Computed values

HSE gives Ir2SiS3 [P21] a calculated E_g of 0.20 eV.
r2SCAN+U gives CsCr2Cl6 [Cm] an average volume per atom of 31.2 Å3/atom.
r²SCAN gives Li6GdAg3 [C2/m, no. 12] a maximum atomic magnetic moment μ_max of 7.24 Bohr magnetons, a magnetization of 0.00 T, a magnitude of the spin polarization at the Fermi level of 0.0 % and a magnetic energy difference ΔE = E_other − E_FM (lowest-energy other order) of -12 meV per magnetic atom.
r²SCAN gives Na4Fe2O5 [P-1] a ΔH_f of -1.65 eV per atom.
r²SCAN predicts that Be2NbN3 [Cc, no. 9] has an average volume per atom of 9.6 Å3/atom.
r2SCAN+rVV10 predicts that Rb2CuSb [Cmcm, no. 63] has a bulk modulus B of 19 GPa.
When RbFeO2 (Pbca) is measured, the ordered moment is 3.925 μB (for Fe, neutron powder diffraction). r2SCAN+U+rVV10 predicts that RbFeO2 (rubidium ferrite) [Pna21, no. 33] has a maximum atomic magnetic moment μ_max of 3.67 Bohr magnetons, a magnetization of 0.00 T and a magnetic energy difference ΔE = E_other − E_FM (lowest-energy other order) of -334 meV per magnetic atom.
DD-r2SCANH with spin-orbit coupling predicts that rock-salt RbF [Fm-3m] has an E_g^dir − E_g (DD-r2SCANH) of 0.12 eV.
HSE gives Ba2NCl [R-3m, no. 166] a calculated minimum vertical gap between the valence and conduction bands of 1.89 eV.
GGA-PBE predicts that LuSc2Ir2Ga3 [P3m1, no. 156] has a density of 9.57 g/cm3, a ΔE vs. competing phases of 36 meV per atom, a cohesive energy of 5.14 eV per atom and a density of states at the Fermi level of 0.26 per eV per atom.
r2SCAN+U+rVV10 predicts that FeThI5Br [P1] has an average volume per atom of 39.3 Å3/atom.
r2SCAN+rVV10 gives FeCoPt2 [I4/mmm, no. 139] a maximum atomic magnetic moment μ_max of 3.36 Bohr magnetons, a magnetization of 1.29 T, a magnitude of the spin polarization at the Fermi level of 33 % and a magnetic energy difference ΔE = E_other − E_FM (lowest-energy other order) of 20 meV per magnetic atom.
r²SCAN predicts that LaSbOSe2 [P21/c, no. 14] has a density of 5.67 g/cm3, a ΔE vs. competing phases of -32 meV per atom and a cohesive energy of 4.75 eV per atom.
GGA-PBE predicts that DyPdHg [P-62m] (remark: 4f moments left out) has a net magnetic moment μ of 0.00 Bohr magnetons per atom.
As measured, NiCo2O4 (spinel, Fd-3m) has a saturation moment per atom of 0.214 μB (0 K). r²SCAN predicts that inverse spinel nickel cobalt oxide [Imma, no. 74] has a net magnetic moment μ of 0.29 Bohr magnetons per atom.
r²SCAN gives MgAuAl [Pnma] an average volume per atom of 18.0 Å3/atom.
PBEsol against the same mixture predicts that Th5Si3N [P63/mcm] (compare: mixture) has an energy above the competing phase assemblage at the GGA-PBEsol level of 46 meV per atom.
r²SCAN gives CoScN2 [R-3m] a density of 5.95 g/cm3, a ΔE vs. competing phases of 92 meV per atom and a cohesive energy of 5.58 eV per atom.
r2SCAN+rVV10 gives Cs2NaMn3P3 [P4/nmm] a density of 4.25 g/cm3, a ΔE vs. competing phases of 5 meV per atom and a cohesive energy of 3.32 eV per atom.
r²SCAN predicts that RbP3O8 [P-3, no. 147] has a ΔH_f of -2.25 eV per atom.
GGA-PBE gives Ta6Os3Cu [R3m, no. 160] a net magnetic moment μ of 0.00 Bohr magnetons per atom.
GGA-PBE predicts that Fe3CoB4 [Pm, no. 6] has a ΔH_f of -0.37 eV per atom.
r2SCAN+rVV10 gives Pb2AlCl7 [P31m] a density of 3.83 g/cm3, a ΔE vs. competing phases of 87 meV per atom and a cohesive energy of 3.45 eV per atom.
HSE predicts that Cs2AgYF6 [Fm-3m, no. 225] has a calculated E_g of 5.37 eV.